At the r2SCAN+U level, CsInPu2Cl8 in P2/m shows a volume of 36.1 Å³/atom.
According to r²SCAN, CaNi2Si in Cmcm, orthorhombic has a volume of 16.7 Å³/atom. When CaNi2Si (P63/mmc) is measured, the volume is 17.16 Å³/atom (diffraction).
According to r²SCAN, Ni5Rh3 in I-4m2, tetragonal has a volume of 12.0 Å³/atom.
According to r²SCAN, AsCdCuHO5 in Pnma, orthorhombic has a volume of 11.0 Å³/atom.
At the r²SCAN level, ClInO3Ra2 in P4/nmm, tetragonal shows a volume of 20.5 Å³/atom.
According to r²SCAN, Au2PtZn2 in Cmmm, orthorhombic has a volume of 15.8 Å³/atom.
At the r²SCAN level, AsCl2NZn4 in I-4, tetragonal shows a volume of 19.8 Å³/atom.
According to r²SCAN, HfPt2Ti in Amm2, orthorhombic has a volume of 17.5 Å³/atom.
At the r²SCAN level, MgRu3Y2 in P63/mmc, hexagonal shows a volume of 18.7 Å³/atom.
According to r²SCAN, FrHO8P2Zn2 in Cmce, orthorhombic has a volume of 14.9 Å³/atom.
At the r²SCAN level, B15Gd2K7O30Sr in R32, rhombohedral shows a volume of 14.1 Å³/atom. Experiment gives it a volume of 13.99 Å³/atom (296 K, diffraction).
At the r²SCAN level, CoIr2Ni8 in C2/m, monoclinic shows a volume of 11.4 Å³/atom.